We ran PET-OMat-S (machine-learned potential) on CaCl2-type PtO2 and found that its V/N is 11.0 Å^3/atom.
We ran PBE+D3(BJ) on KBi2 [Fd-3m] (+1.2% biaxial strain in the (001) plane) (remark: doubtful: the k-mesh, or the interpolation on it, may be too coarse) and found that its V/N is 35.4 Å^3/atom.
We ran MACE-MPA-0 (machine-learned potential) on hexagonal Lu2O3 and found that its V/N is 12.7 Å^3/atom. As measured, Lu2O3 (I213) has a volume of 14.02 Å³/atom (diffraction).
When TaAlCa2O6 [I4/m, #87] is calculated with GGA-PBEsol, the V/N is 11.1 Å^3/atom.